Simulation summary

| Formula | Space group | System | Functional | Volume [Å³ per atom] | expt. |
|---|---|---|---|---|---|
| Cs4Ni3F10 | Cmce | - | r²SCAN+U | 18 | volume 18.05 Å³/atom (293 K, diffraction) |
| Pb2GaOsO6 | C2/m | - | r2SCAN | 12 | - |
| LiRhB | P63/mmc | - | r2SCAN | 13 | - |
| MgCuBe | P4122 | - | r2SCAN | 13 | - |
| RbEu2F5 | I4/mcm | - | PBE | 19 | - |
| Sn2P2S6 | Pc | - | r²SCAN+rVV10 | 25 | volume 22.86 Å³/atom (diffraction) |
| lutetium(III) fluoride | Pnma | spin-restricted | r2SCAN | 12 | - |
| Sc3Hg4C | R-3 | - | r2SCAN | 21 | - |
| SrRh3O6 | P-31m | - | r2SCAN | 14 | - |
| Ti3Te | I-4 | - | r2SCAN | 18 | - |
| Li5BO4 | I41/amd | - | r²SCAN+rVV10 | 8 | - |
| Cs3IO(IO3)2 | P1 | - | r²SCAN+rVV10 | 23 | - |